Calculated properties

## Cu<sub>2</sub>PbSnSe<sub>4</sub> [No. 82]
DFT (PBE) results
formation energy from the elements: -0.27 eV per atom

## aluminium tantalate [No. 119], -2% biaxial strain in the (001) plane
DFT (PBE) results
ε<sub>zz</sub> (z normal to the (001) plane): 2.418 %

## Bi2SeTe2 [C2/m]
PBE+D3(BJ) results
volume: 30.7 A^3/atom

## Mg4FeGaO7 [P63/mmc]
PBE+U results
lattice parameter a: 3.275 angstrom
cell length c: 32.60 angstrom

## AlB<sub>7</sub>N<sub>8</sub> [No. 35], -1% uniaxial strain along [100]
PBE+D3(BJ) results
hole effective mass (harmonic mean over directions): 1.267 m₀
strain energy: 2.118 meV/atom
axial stress under uniaxial loading (tensile positive): -7.044 GPa

## wurtzite mercuric telluride, on the lattice of CdTe
PET-OMAD-S (machine-learned potential) results
G<sub>VRH</sub>: 10.36 GPa
VRH-averaged elastic modulus E: 28.68 GPa
elastic modulus C<sub>11</sub>: 55.84 GPa
elastic modulus C<sub>12</sub>: 38.97 GPa
elastic modulus C<sub>13</sub>: 28.68 GPa
elastic modulus C<sub>33</sub>: 67.25 GPa
lab value: unstrained HgTe (F-43m): shear modulus = 14.7 GPa, Young's modulus = 39.4 GPa (290 K, Hill average from single-crystal stiffnesses)

## Sn<sub>3</sub>In<sub>2</sub>O<sub>6</sub> [No. 139], on the lattice of Pb3In2O6
r2SCAN meta-GGA results
m<sub>e</sub>*: 0.36 m₀

## TiHf<sub>2</sub>NbO<sub>8</sub> [No. 47]
PET-OMat-S (machine-learned potential) results
G<sub>VRH</sub>: 91.70 GPa
VRH-averaged elastic modulus E: 240.5 GPa
Poisson's ratio (Voigt–Reuss–Hill average): 0.311
longitudinal acoustic velocity (polycrystalline average): 6.848 km s⁻¹
speed of sound (shear waves, polycrystal): 3.585 km s⁻¹
Debye temperature Θ<sub>D</sub> from the average sound velocity: 519.5 K